First-principles data

Within rev-vdW-DF2, ordered Al0.5Ga0.5In3N3As (Cm, monoclinic) is found to have a calculated band gap of 0.00 eV. A film, in (001) orientation, of RbNaMgO2 (~9 Å thick, indexed on the ordered crystal's axes, outermost Rb replaced by Tl) was studied in DFT (LDA), where its calculated band gap equals 1.89 eV. Within vdW-DF-C09, Ba3PbO4 (Amm2, orthorhombic) is found to have a calculated band gap of 1.82 eV. BaAg2GeS4 (I222, orthorhombic) was studied in DFT-HSE06, where its calculated band gap equals 1.67 eV. Experimentally, BaAg2GeS4 (tetragonal, I-42m) has a band gap of 2.02 eV. Within HSE12, the (100) surface of Ba2Au5Ga (I4mm, tetragonal) (16.3-Å-thick slab) is found to have a calculated band gap of 0.00 eV. ordered Cs0.5Rb0.5LaO2 (P-6m2, hexagonal) was studied in HSEsol, where its calculated band gap equals 4.35 eV. The (100) surface of AlSiP3 (Pnma, orthorhombic) (5.9-Å-thick slab) was studied in HSEsol (remark: doubtful: the cells may differ in a second way, such as a distortion that only some of them made, so their differences needn't come from the stated change), where its calculated band gap equals 1.74 eV. Ti3Ni3GeSi2 (P-62m, hexagonal) was studied in HSEsol, where its calculated band gap equals 0.00 eV. The (110) surface of Sc4O (Cmce, orthorhombic) (8.4-Å-thick slab) was studied in DFT-HSE06, where its calculated band gap equals 0.00 eV. The (11-20) surface of CaNiSi2 (P6_3/mmc, hexagonal) (5.8-Å-thick slab) was studied in DFT (LDA), where its calculated band gap equals 0.00 eV. The (100) surface of SrZn2Ge2 (P4/nmm, tetragonal) (6.5-Å-thick slab) was studied in DFT-r2SCAN, where its calculated band gap equals 0.00 eV. Measurements on bulk SrZn2Ge2 (I4/mmm) find a band gap of 0 eV (metallic, no gap). half-Heusler LiZnAs (F-43m) was studied in HISS+SOC, where its calculated band gap equals 1.79 eV. In experiments on it, the band gap is 1.51 eV. Within DFT-HSE06, Y3Ni (Pnma, orthorhombic) is found to have a calculated band gap of 0.00 eV. As measured, it has a band gap of 0 eV (metallic, no gap). Within DFT-r2SCAN, the (11-20) surface of CoNiCu6 (P3m1, trigonal) (3.7-Å-thick slab) is found to have a calculated band gap of 0.00 eV. NbPt2 (Immm, orthorhombic) was studied in DFT-HSE06, where its calculated band gap equals 0.00 eV. Na5RuO4 (C2/m, monoclinic) was studied in DFT-HSE06, where its calculated band gap equals 2.98 eV. Within DFT-r2SCAN, CuAgIn2Sn2Se8 (Imm2) is found to have a calculated band gap of 0.16 eV. Within DFT-HSE06, a film, in (101) orientation, of Y5RuAg4 (~10 Å thick, indexed on the ordered crystal's axes, outermost Ag replaced by Au) is found to have a calculated band gap of 0.00 eV. Within HSEsol, the (101) surface of Rh4Ni (I4/m, tetragonal) (9.4-Å-thick slab) is found to have a calculated band gap of 0.00 eV. Within DFT-HSE06, the (010) surface of Ba2ThCu2Se5 (C2/m, monoclinic) (8.4-Å-thick slab) is found to have a calculated band gap of 2.01 eV. Y4IrAg3 (P4/mmm, tetragonal) was studied in DFT-HSE06, where its calculated band gap equals 0.00 eV. The (0001) surface of BaMn3As3 (P6_3/m, hexagonal) (10.2-Å-thick slab) was studied in EV93 (remark: doubtful), where its calculated band gap equals 0.00 eV. A film, in (10-10) orientation, of CoPt (thickness ≈ 9 Å, Al substituted for the outermost Pt) was studied in DFT-HSE06, where its calculated band gap equals 0.00 eV. Within CAM-B3LYP, Rb2Mg2BiAs (Imma, orthorhombic) is found to have a calculated band gap of 3.56 eV. Within HSEsol, a (111) film of Pd2Ni6N (about 8 Å thick (on the ordered crystal's own axes), with V for the outermost Ni) is found to have a calculated band gap of 0.00 eV. Within DFT-HSE06, the (110) surface of Mn3Fe4 (C2/m) (11.4 Å film) is found to have a calculated band gap of 0.00 eV. Within HSE12, a sheet of SnCl2 (C2/m) (1 layer) is found to have a calculated band gap of 3.43 eV. In the lab, bulk SnCl2 (Pnma) shows a band gap of 3.9 eV. Sr3TaN3 (Cmcm) was studied in DFT-HSE06, where its calculated band gap equals 1.69 eV. The (101) surface of cristobalite-type GeO2 (P4_12_12, tetragonal) (4.1-Å-thick slab) was studied in SCAN+rVV10, where its calculated band gap equals 4.14 eV. When bulk GeO2 (rutile, P42/mnm) is measured, the band gap is 4.68 eV. Within DFT-HSE06, Ta5W4Ru (P4/mmm, tetragonal) is found to have a calculated band gap of 0.00 eV. Within DD-r²SCANH, cubic perovskite SrSnO3 is found to have a calculated band gap of 4.30 eV. As measured, SrSnO3 (orthorhombic perovskite, Pnma) has a band gap of 4.27 eV (indirect). Within M06-SX, AgGa2AsSeS (C222_1, orthorhombic) is found to have a calculated band gap of 1.21 eV.